First-principles data

Task: estimate the r2SCAN+U result for monoclinic Sr2CoB2O6 (C2/m).
Answer: formation energy per atom -2.8 eV atom⁻¹

Task: estimate the r2SCAN result for orthorhombic Al3GaN4 (Pmn21).
Answer: magnetic moment per atom 0.0 Bohr magnetons per atom

Q: What does r2SCAN+rVV10 give for orthorhombic TaTlSe3 (C2221)?
A: The formation energy per atom is -0.7 eV atom⁻¹.

Task: estimate the r2SCAN result for orthorhombic Mn6ScGe6 (Immm).
Answer: maximum on-site magnetic moment 2.42 μ_B, net magnetization 0.82 T, Fermi-level spin polarization magnitude 14 % and E(lowest non-FM order) − E(FM) 27.1 meV per magnetic atom
In the lab, Mn6ScGe6 (P6/mmm) shows an ordered moment of 2.12 μB (for Mn, 1.5 K, neutron powder diffraction).

Task: estimate the PBE result for BaY(BO3)(CO3) (P21/m).
Answer: average volume per atom 13 A^3/atom

Task: estimate the r2SCAN+rVV10 result for trigonal Mg3Nd2Te5 (P3m1).
Answer: formation energy per atom -1.2 eV atom⁻¹

Q: What does r2SCAN give for trigonal IrNaAsO6 (P312)?
A: The formation energy per atom is -1.2 eV atom⁻¹.

Task: estimate the PBE result for tetragonal Ca4SrAs2Te (I4/mcm).
Answer: average volume per atom 30 A^3/atom